When Pb26SiS27 [R3m] is calculated with r2SCAN+rVV10, the volume is 26.2 Å³/atom.
As measured, SnTe (Fm-3m) has a volume of 31.45 Å³/atom (diffraction). When SnTe [P41212] is calculated with rev-vdW-DF2, the volume is 32.0 Å³/atom.
We ran r2SCAN+rVV10 on MnClF [Pmmn] and found that its volume is 18.6 Å³/atom.
We ran DFT (r2SCAN) on ScIrS$_3$ (scandium iridium sulfide) [R-3] and found that its volume is 18.6 Å³/atom.
We ran DFT (r2SCAN) on Zn$_5$Ga$_{16}$Sn$_3$SbAs$_{23}$ [P1] and found that its volume is 23.5 Å³/atom.
We ran r2SCAN+rVV10 on PtVO$_4$ (platinum vanadium oxide) [I4$_1$md] and found that its volume is 10.3 Å³/atom.
When Y$_{23}$AgAl$_8$O$_{48}$ (yttrium silver aluminum oxide) [P1] is calculated with DFT (r2SCAN), the volume is 13.0 Å³/atom.
We ran r2SCAN+rVV10 on La$_3$CBi [P4/mbm] (ISPIN = 1) and found that its volume is 28.1 Å³/atom.
When NaBa$_2$Sr$_2$SiS$_4$ [P-4] is calculated with DFT (r2SCAN), the volume is 29.4 Å³/atom.
We ran DFT (r2SCAN) on DySbTe [P4/nmm] and found that its volume is 28.1 Å³/atom.
We ran DFT (r2SCAN) on SrCa$_2$(OH)F$_5$ [P3m1] and found that its volume is 13.3 Å³/atom.
We ran r2SCAN+rVV10 on intermetallic La$_2$Rh$_4$Pb$_3$ [Cmce] and found that its volume is 21.4 Å³/atom.
When Ti2GeSeS4 [P21/m] is calculated with DFT (r2SCAN), the volume is 21.4 Å³/atom.
When intermetallic BaPd [Cmcm] is calculated with DFT (PBEsol), the volume is 28.9 Å³/atom.
We ran r2SCAN+rVV10 on RaHgSe (radium mercury selenide) [P4/nmm] and found that its volume is 34.5 Å³/atom.
When TiFeCo [Imma] is calculated with DFT (r2SCAN), the volume is 12.9 Å³/atom.